Within DFT (r2SCAN), Li3EuBi2S6 (space group C2/m) is found to have a density of states within about 0.4 eV of the Fermi level of 0.396 states/eV per atom, a spin polarisation near the Fermi level of 48.35 % and a largest spin moment on one atom of 6.418 μB.
Bi2TeO6 (space group Ccce) was studied in MACE-MPA-0 (machine-learned potential), where its shear modulus (Hill average) equals 33.96 GPa, its Young's modulus (Hill average) equals 92.96 GPa, its Poisson's ratio (Hill average) equals 0.369, its longitudinal speed of sound in a polycrystal equals 4.539 km/s, its transverse speed of sound in a polycrystal equals 2.070 km/s and its elastic Debye temperature equals 282.1 K.
CrTiSiC3 (space group P3m1) was studied in HISS, where its net magnetic moment equals 0.3 μB per atom.
LuAgS2 (space group C2) was studied in DFT (PBEsol), where its bulk modulus equals 77 GPa.
Within hybrid DFT (HSE06), In4NP2Bi (space group Pmm2) is found to have a bulk modulus of 66 GPa.
Within DFT-LDA, Ag2Al2TeS3 (space group C2) is found to have a hole mass (harmonic mean over directions) of 0.410 m_e.
Cs2CdZn2O4 (space group C2/m) was studied in DFT (r2SCAN), where its formation energy equals -1.4 eV per atom.
ordered Cd0.25Zn0.75Se0.25Te0.75 (space group Amm2) (+1% biaxial strain in the (010) plane, other dimensions held) was studied in M08-HX, where its calculated smallest direct gap equals 4.147 eV.
Cd2Fe3Si (space group R-3m) (+2.4% biaxial strain in the (0001) plane, other dimensions held) was studied in mBEEF, where its net magnetic moment equals 1.3 μB per atom.
Within SevenNet-l3i5 (machine-learned potential), NaHgBiF6 (space group P3) (remark: without LO-TO splitting) is found to have a highest zone-center phonon frequency of 412 cm⁻¹.
Within AM05, BaTa2As2O11 (space group R-3m) (+1.2% biaxial strain in the (11-20) plane) is found to have a calculated smallest direct gap of 2.728 eV.
Within optB86b-vdW, Sr2IrNiO6 (space group I4/m) is found to have a net magnetic moment of 0.5 μB per atom.
wolframite-type magnesium molybdate (-1.2% biaxial strain in the (001) plane) was studied in DFT (r2SCAN), where its lowest optical phonon at the zone centre (negative if imaginary) equals 113.3 cm⁻¹, its mean electronic relative permittivity equals 4.548 and its long-wavelength refractive index (mean over directions) equals 2.133. Experimentally, unstrained MgMoO4 (C2/m) has a refractive index of 1.82 (powder, at 589 nm, least principal value, grain immersion in white light).
Within hybrid DFT (HSE06), ZrNbGe2Sb2 (space group P4mm) (-1% biaxial strain in the (001) plane) (remark: without LO-TO splitting) is found to have a highest zone-center phonon frequency of 253 cm⁻¹.
ordered CuIn0.5Ga0.5S2 (space group I-4) (+1.5% uniaxial strain along [110], other dimensions held) was studied in hybrid DFT (HSE06), where its calculated band gap equals 1.7 eV.
Within vdW-DF, ordered HgSe0.8Te0.2 (space group R3m) is found to have a volume of 34 Å³ per atom.
TlIn3H4Te4 (space group P1) was studied in r2SCAN+D3(BJ), where its volume equals 29 Å³ per atom.
Within r2SCAN+rVV10, Ge2As2Te5 (space group P-3m1) (-0.8% biaxial strain in the (10-10) plane) is found to have a lowest optical phonon at the zone centre (negative if imaginary) of -78.64 cm⁻¹.
Within HSE06+D3(BJ), Hf2GeS4Se2 (space group Cm) is found to have a calculated smallest direct gap of 1.227 eV.
BaRaCaTeO6 (space group F-43m) was studied in hybrid DFT (HSE06), where its calculated band gap equals 5.0 eV.
AgAl7 (space group Cmmm) (on the lattice of CuAl7) was studied in DFT (PBEsol), where its density of states within about 0.2 eV of the Fermi level equals 0.329 states/eV per atom.
Sc3Al (space group I4/mmm) was studied in OFR2, where its density of states within about 0.2 eV of the Fermi level equals 1.244 states/eV per atom and its mean Fermi velocity equals 1.787 10⁵ m/s.
Sn3Si6C (space group Cm) was studied in DFT (r2SCAN), where its highest zone-centre vibration of the computed cell equals 565.0 cm⁻¹.
MgLu2Ag (space group Fm-3m) was studied in DFT (PBEsol) (remark: doubtful: two programs disagree under PBEsol), where its resistivity at 300 K equals 34 μΩ cm.
Within DFT (r2SCAN), Sc3Sb2 (space group R-3m) is found to have a density of 4.856 g/cm³, a mean distance to the nearest neighbour of 2.894 Å, a lattice constant a of 6.484 Å, a lattice constant c of 21.33 Å and a mean distance from the Sb site to its first shell of neighbours of 3.063 Å.
AgRhSe2 (space group R3m) was studied in DFT (PBEsol), where its volume equals 19 Å³ per atom.
Within PET-OMat-S (machine-learned potential), Pt5CdP (space group P4/mmm) is found to have a formation energy of -0.3 eV per atom.
Within DFT-LDA, HfZrTiO6 (space group P3m1) (remark: doubtful: it includes the strain energy of another functional's geometry) is found to have a formation energy of -3.4 eV per atom.
antiperovskite Lu3AlC (space group Pm-3m) was studied in MS2, where its formation energy equals -0.5 eV per atom.
Sr2FeNbO6 (space group Fm-3m) was studied in DFT (PBEsol) (remark: not the ground state; doubtful: two programs disagree under PBEsol), where its volume equals 12 Å³ per atom.
Within DFT (r2SCAN), CoRu7 (space group Fm-3m) is found to have a lowest optical phonon at the zone centre (negative if imaginary) of 110.9 cm⁻¹.
Within MACE-MPA-0 (machine-learned potential), ordered Cd0.5Hg0.5Te (space group Pmm2) (remark: without LO-TO splitting) is found to have a highest zone-center phonon frequency of 142 cm⁻¹.